Formula & Symmetry & System & Theory & Remark & Result & experiment \\
\hline
TaNbPSbS2 & Cm & 1 + 1 superlattice & PBE & - & volume 19.5 Å³ per atom & - \\
silicon(IV) selenide & I-42d & - & PET-OMat-S (machine-learned potential) & - & volume 27.8 Å³ per atom & SiSe2 (Ibam): volume 28.25 Å³/atom (diffraction) \\
CaPbCl4 & R-3m & 1 + 1 superlattice & PBEsol & - & VRH shear modulus G 13.18 GPa; E_VRH 35.89 GPa; Poisson's ratio (Voigt–Reuss–Hill average) 0.362; vL (polycrystal) 3.829 km s⁻¹; shear sound speed (polycrystalline) 1.782 km s⁻¹; Debye temperature derived from elastic moduli 201.8 K & - \\
Co2NiPtCu4 & P4mm & 1 + 1 superlattice & RPBE & - & DOS within ~0.4 eV of EF 0.822 states/eV per atom; spin polarization ratio near the Fermi energy -55.46 %; largest local magnetic moment (spin contribution) 1.822 μ_B & - \\
HfZrTiSnO8 & P2 & 1 + 1 superlattice & PBEsol & doubtful & hole effective mass (harmonic mean over directions) 7.001 m0 & - \\
SnSiO4 & Pmn21 & - & r2SCAN & doubtful: it includes the strain energy of another functional's geometry & ΔEf -2.26 eV atom⁻¹ & - \\
InZnSiN3 & Cc & - & r2SCAN & - & lattice parameter a 9.749 angstrom; b lattice parameter 5.640 angstrom; unit-cell parameter c 5.171 angstrom; density 5.848 g/cc; average distance from each atom to its closest neighbor 1.847 angstrom; lattice angle β of the conventional cell 90.08 deg & - \\
In2SeS & - & 2D sheet & BLYP+D3(BJ) & doubtful & conduction band minimum below the vacuum level 4.19 eV & - \\
PdAu & P-6m2 & - & LDA & - & density 16.30 g/cc; average distance from each atom to its closest neighbor 2.781 angstrom; lattice parameter a 2.781 angstrom; unit-cell parameter c 4.613 angstrom; average distance d_avg from Pd to the 12 nearest atoms 2.796 angstrom & - \\
HfScN2 & P4/nmm & 2 + 2 superlattice & LDA & - & volume 11.0 Å³ per atom & - \\
Mg3Zn3S2Se4 & Pmn21 & 2 + 2 superlattice & PBEsol & - & average electron effective mass 0.16 m0 & - \\
ZrSnSi4C2Ge4 & Pmm2 & 1 + 1 superlattice & PBEsol & - & density 4.704 g/cc; average distance from each atom to its closest neighbor 2.187 angstrom; lattice parameter a 3.290 angstrom; b lattice parameter 3.897 angstrom; unit-cell parameter c 17.54 angstrom; average distance d_avg from Sn to the 2 nearest atoms 2.255 angstrom & - \\
Zn2AsBr & - & 2D sheet, two layers, turned 180°, Br over As & PET-OMAD-S+D3(BJ) (machine-learned potential) & - & interlayer binding energy of the bilayer 0.291 J m⁻² & - \\
AlGaP2 & P-4m2 & 3 + 3 superlattice & PBE & - & hole effective mass (harmonic mean over directions) 0.281 m0 & - \\
HfTiSi2 & Pmc21 & 3 + 3 superlattice & PBEsol & - & DOS within ~0.4 eV of EF 0.351 states/eV per atom & - \\
HfGeSi & F222 & - & LAK & - & DOS within ~0.4 eV of EF 0.287 states/eV per atom & - \\
Ta2W2CN & P2/m & - & r2SCAN & - & ΔEf -0.43 eV atom⁻¹ & - \\
MAX-phase V2GaN & - & - & SCAN & - & DOS within ~0.4 eV of EF 0.714 states/eV per atom & - \\
LaLuGeI2 & - & 2D sheet & HSE06 & - & theoretical Eg (direct) 0.992 eV & - \\
cobaltous bromide & - & 2D sheet, two layers, turned 180°, Br over a deeper Br & LDA+U & - & magnetization M 1.00 μ_B/atom & - \\
ScBiSe2Te & - & 2D sheet, two layers, parallel, Te over a deeper Se & LDA & doubtful & conduction band minimum below the vacuum level 4.01 eV & - \\
SnPtSe2S2 & Cm & 1 + 1 superlattice & PBEsol & doubtful & hole effective mass (harmonic mean over directions) 0.427 m0 & - \\
Hf3Zr3C2N2 & R-3 & 2 + 2 superlattice & PET-OMat-S (machine-learned potential) & - & ΔEf -1.10 eV atom⁻¹ & - \\
WS2 & - & sheet, two layers, parallel, S over S & r2SCAN+rVV10 & - & interlayer binding energy of the bilayer 0.213 J m⁻² & - \\